DFT results

formula	space group	case	functional	result	lab value
BaCoO2	P3121	-	PBE	magnetization M 0.75 μB/atom	-
MnPS3	C2/m	-	rev-vdW-DF2	a 5.994 Å; lattice constant b 10.40 Å; lattice constant c 6.698 Å	a = 6.077, b = 10.55, c = 6.805 Å (monoclinic layered, powder XRD, on the paper's own axes)
Al2As3BiGa2	Pm	-	PET-OMat-S (machine-learned potential)	compression modulus 53 GPa	-
AsPTe3	-	neutral Va_Te (next to 3 P) in a sheet, 30-atom cell, from the pure elements	MACE-MPA-0 (machine-learned potential)	E_f 0.45 eV	-
AlGaMgSe4	I-4	neutral Se_Mg, 35-atom cell, from the pure elements	PBEsol	E_f 3.73 eV	-
Pt	Fm-3m	neutral Pt vacancy, 27-atom cell	rev-vdW-DF2	electronic DOS in a window of about ±0.4 eV centered on the Fermi energy 1.383 states/eV per atom	-
anatase-type O2Zr	-	-	PBE	compression modulus 173 GPa	O2Zr (O2Zr type, 7-coordinated, P21/c): bulk modulus 210 GPa
B3 CTi	-	-	PBEsol	a 4.688 Å; density ρ 3.861 g/cm^3; mean nearest-neighbor separation 2.030 Å; closest atom–atom distance 2.030 Å	CTi (Fm-3m): density 4.9 g/cm³ (fibre)
Mo2Nb	P-3m1	-	PET-OMAD-S (machine-learned potential)	compression modulus 224 GPa	-
MgO3Ti	C2/m	(100) surface, 6.3 Å film	PBE+U	ionization potential 7.31 eV	-
TaW	Cmmm	(100) surface, 14.4 Å film	PBEsol	work function 4.11 eV	-
CuZnSe2	R3m	-	PBEsol	a 3.891 Å; lattice constant c 19.23 Å	-
Ni2Pd3PtSi3	Amm2	(010) surface, 10.6 Å film	LDA	work function 4.82 eV	-
HfO8Si2Sn	Imm2	-	HSE06@PBE	calculated VBM–CBM gap 4.48 eV	-
BrCu4I3	P-43m	-	GFN1-xTB (tight binding)	average volume per atom 28.4 Å³ per atom	-
GeMg2Se3	P-3m1	(11-20) surface, 7.9 Å film	PBE	ionization potential 4.87 eV	-